First-principles data

Crystal	Space group	System	Method	Result	observed
Tl6Se2IBr	Pmn21	-	HSE06+D3	magnetic moment per atom 0.00 μB per atom	-
K2LiYF6	Fm-3m	-	HSE	calculated band gap 9.10 eV	-
KAcRh4As4	C2/m	(201) slab	r²SCAN+rVV10	specific surface energy 0.99 J/m²	-
NpSi3	Pm-3m	(211) slab	RPBE	RPBE ΔE_ads(*H) -0.01 eV; RPBE E_ad(CO) -0.70 eV; ΔE(*H) − ΔE(*CO) (GGA-RPBE) 0.69 eV	-
LaTc4Si2	Cmmm	-	GGA-PBE	calculated density 8.05 g/cm³; energy above the convex hull of competing phases -73 meV/atom; atomization energy per atom 6.35 eV per atom; density of states at the Fermi energy 0.85 per eV per atom	-
TbZrNi2Sb2	P-4m2	-	r²SCAN	calculated density 8.44 g/cm³; energy above the convex hull of competing phases 31 meV/atom; density of states at the Fermi energy 0.39 per eV per atom	-
HfIrPt	Pnma	(100) surface	r²SCAN	specific surface energy 2.25 J/m²	-
CsTaNbSe4	Pmm2	-	r²SCAN	magnetic moment per atom 0.00 μB per atom	-
SrInS2F	Pmmn	(001) slab	r²SCAN+rVV10	semilocal IP 6.39 eV; electron affinity χ from a semilocal functional 5.21 eV	-
BaHfSi3O9	P-6c2	-	r²SCAN	formation energy from the elements -3.31 eV per atom	-
MnNiCu	Imm2	-	r²SCAN	calculated density 8.27 g/cm³; energy above the convex hull of competing phases 91 meV/atom; atomization energy per atom 4.03 eV per atom; density of states at the Fermi energy 0.39 per eV per atom	-
Tl3PO4	Imm2	-	r²SCAN	magnetic moment per atom 0.00 μB per atom	-
CoBe2	I4/mmm	-	GGA-PBE	formation energy from the elements -0.27 eV per atom	-
YAcF6	P-6	-	r²SCAN	calculated density 5.61 g/cm³; energy above the convex hull of competing phases 78 meV/atom; atomization energy per atom 6.07 eV per atom	-
alpha-SnO	P4/nmm	-	r²SCAN+rVV10	calculated density 6.52 g/cm³; atomization energy per atom 4.58 eV per atom; density of states at the Fermi energy 0.018 per eV per atom	density 6.45 g/cm³ (tP4), cohesive energy 837.1 kJ/mol, or 4.338 eV per atom (enthalpy of atomisation at 298.15 K)
ZrPtGe	Pnma	compare: structure	RPBE	V_RPBE 17.71 Å3/atom; RPBE enthalpy of formation ΔH_f at 0 K -0.966 eV per atom	volume 16.91 Å³/atom (295 K, diffraction)
NiRuAl2	Fm-3m	(110) surface	RPBE	RPBE ΔE_ads(*Cl) -0.93 eV; RPBE E_ad(OH) -0.48 eV; ΔE(*Cl) − ΔE(*OH) (GGA-RPBE) -0.45 eV	-
Nb3BS	Cmcm	(010) surface	r²SCAN+rVV10	work function Φ 4.07 eV	-
Rb2BaH4	I-42d	-	HSE	calculated smallest direct band-gap energy E_g,dir 3.94 eV	-
Th3N2S2F2	I-4m2	(100) surface	r²SCAN+rVV10	semilocal IP 4.64 eV; electron affinity χ from a semilocal functional 3.07 eV	-
ZrVSi	P4/nmm	(001) slab	r²SCAN	specific surface energy 2.09 J/m²	-
HfO2: the (−111) surface of monoclinic HfO2 with 3 F, 1 O and 2 H added, structure c86f0a	-	-	PBEsol	energy relative to the initial configuration -2.89 eV	-
Cs2Ag2ZrTe4	C222	-	r²SCAN+rVV10	volume per atom 36.2 Å3/atom	volume 35.74 Å³/atom (diffraction)
Zr11Te8	P2/m	(101) surface	r²SCAN+rVV10	specific surface energy 0.41 J/m²	-
Au2ZrSn	Fm-3m	-	r²SCAN	magnetic moment per atom 0.00 μB per atom	-
Tl3AlF6	C2/m	-	r²SCAN+rVV10	magnetic moment per atom 0.00 μB per atom	-
SrZrN2	R-3m	-	r²SCAN	calculated density 5.89 g/cm³; energy above the convex hull of competing phases -85 meV/atom; atomization energy per atom 5.83 eV per atom	-
SrBr2·2H2O	C2/c	-	r²SCAN+rVV10	calculated band gap 4.92 eV	-
ThGeI6	P-31c	-	r²SCAN+rVV10	magnetic moment per atom 0.00 μB per atom	-
GaSb doped to 10^20.27 cm⁻³ with zinc, grown at 700 °C in 10^−1 bar of hydrogen with the anion chemical potential a fraction 0.7 of the way from the anion-poor to the anion-rich limit, and subsequently annealed at 450 °C	-	-	HSE (33% exact exchange) defect energies in mass action	common logarithm of the number of holes per cubic centimeter 20.27; decimal logarithm of the compensation charge density in cm⁻³ 17.64; log₁₀(solubility/cm⁻³) 20.55; μ − μ_sat -0.192 eV	-
YPd2Sn	Fm-3m	-	r²SCAN	volume per atom 19.2 Å3/atom	volume 18.81 Å³/atom (diffraction)
Th2N2ICl	P4mm	-	r²SCAN+rVV10	formation energy from the elements -2.26 eV per atom	-